Calculated properties

In experiments on unstrained Al2O3 (R-3c), the volume is 8.48 Å³/atom (diffraction).
Task: estimate the rigid-ion Morse (force field) result for aluminium oxide [R3m] (+1.5% (0001) biaxial strain).
Answer: volume per atom 8.9 Å³/atom

Q: What does HSE06@PBE give for CsKFCl [P4/mmm]?
A: The theoretical E$_{g}$^dir is 6.298 eV.